Computed values

WPtSe$_2$Te$_2$ (P3m1, #156) by LDA+SOC (remark: doubtful: it includes the strain energy of another functional's geometry) -> E$_{form}$ -0.10 eV atom⁻¹
CaPd$_2$ (Fd-3m, #227), same cell size and shape as BaPd$_2$ by PBE -> average DOS within approximately ±0.2 eV of the Fermi level 0.584 states/eV per atom
ordered Ge$_{0.5}$Si$_{2.5}$N$_4$ (Pm, #6), -1.2% biaxial strain parallel to (010) by HSE06@PBE -> calculated band gap 5.41 eV
CoPd$_2$Ni (Pmm2, #25) by LDA -> net spin moment 0.79 μB per atom
Ta$_2$Mo$_4$CN$_5$ (P3m1, #156) by PET-OMat-S (machine-learned potential) -> E$_{form}$ -0.54 eV atom⁻¹
body-centered cubic ruthenium by rev-vdW-DF2 -> V/N 13.9 Å³ per atom [lab value: Ru (P63/mmc): volume = 13.57 Å³/atom (diffraction)]
LuTlTe2 (I4/mcm) by AM05 -> electron effective mass m* 0.26 m_0
VTiN$_2$ (P-3m1, #164) by LDA -> lowest optical phonon frequency at Γ (imaginary shown as negative) 250.7 cm^-1
silica (SiO$_2$) (C2/c, #15), -3% uniaxial deformation along [001] by PBE -> V/N 15.1 Å³ per atom [lab value: unstrained SiO2 (C2/c): volume = 17.22 Å³/atom (diffraction)]
CoNi2Cu (P4mm), -3% biaxial strain in the (001) plane by PBE (remark: doubtful) -> elastic strain energy 16.02 meV per atom
sodium bismuth sulfide (NaBiS$_2$) (R-3m, #166), -1.6% biaxial strain parallel to (0001) by PBEsol -> elastic strain energy 3.913 meV per atom, mean biaxial stress (tension positive) -1.615 GPa
Li$_2$TiTeO$_6$ (R3, #146) by r2SCAN (remark: doubtful: two programs disagree under PBEsol) -> hole effective mass (harmonic mean over directions) 2.312 m_0
La$_3$Si$_2$N$_3$O$_4$ (Immm, #71) by MACE-MPA-0 (machine-learned potential) -> V/N 12.1 Å³ per atom
β-copper(I) chloride, -3% biaxial strain parallel to (0001) by PBEsol (remark: without LO-TO splitting) -> highest optical phonon frequency at Γ 291 cm^-1 [lab value: unstrained CuCl (F-43m): highest zone-centre phonon = 173 cm⁻¹ (single crystal, 80 K, Raman)]
CoNiSi2As2 (R3m), +3.6% shear strain between [1-100] and [11-20] by PBE -> mean nearest-neighbor separation 2.384 Å, shortest Si–neighbor distance in the first coordination shell 2.336 Å, longest center-to-vertex distance in the Si coordination polyhedron 2.917 Å
epsilon-dititanium nitride, -3% uniaxial deformation along [100] by MACE-MPA-0 (machine-learned potential) (remark: without LO-TO splitting) -> highest optical phonon frequency at Γ 575 cm^-1
tungsten phosphide (WP) (I4$_1$md, #109), same cell size and shape as TaP by PET-MAD-S 1.6 (machine-learned potential) -> C$_{44}$ 81.54 GPa, ν (Hill average) 0.281, isotropic aggregate V$_P$ 4.947 km s⁻¹, S-wave velocity of the polycrystalline material 2.729 km s⁻¹, θ$_D$^el 361.8 K [lab value: unstrained WP (Pnma): Debye temperature = 472 K (single crystal, calorimetric, low-temperature specific heat)]
Sc$_2$InAlN$_4$ (Cm, #8) by GW (G0W0 from PBEsol) -> calculated band gap 2.42 eV
tin monosulfide (SnS) (Fm-3m, #225), same cell size and shape as PbS by LDA -> polycrystalline shear modulus in the Voigt-Reuss-Hill approximation 34.01 GPa, Hill Young's modulus E$_H$ 83.32 GPa, C$_{11}$ 127.6 GPa, C$_{12}$ 12.01 GPa, C$_{44}$ 23.49 GPa [lab value: unstrained SnS (Pnma): shear modulus = 23.11 GPa (polycrystal, 97% dense, ultrasonic speeds), Young's modulus = 39.6 GPa (ultrasonic pulse echo)]
CeNi$_4$Al (Cmmm, #65) by PBE (remark: doubtful) -> average DOS within approximately ±0.2 eV of the Fermi level 1.082 states/eV per atom
In$_4$AlAs$_2$Sb$_3$ (Cm, #8) by PBE+D3(BJ) -> V/N 31.4 Å³ per atom
Hg$_3$S$_2$Se (P3m1, #156) by Stillinger-Weber (force field) (remark: without LO-TO splitting) -> highest optical phonon frequency at Γ 344 cm^-1
cubic perovskite lanthanum aluminate, +3% uniaxial deformation along [110] by r2SCAN+D3(BJ) -> electron effective mass m* 0.54 m_0
TiWO$_5$ (Amm2, #38), +1.5% biaxial strain parallel to (100) by PBE -> V/N 13.7 Å³ per atom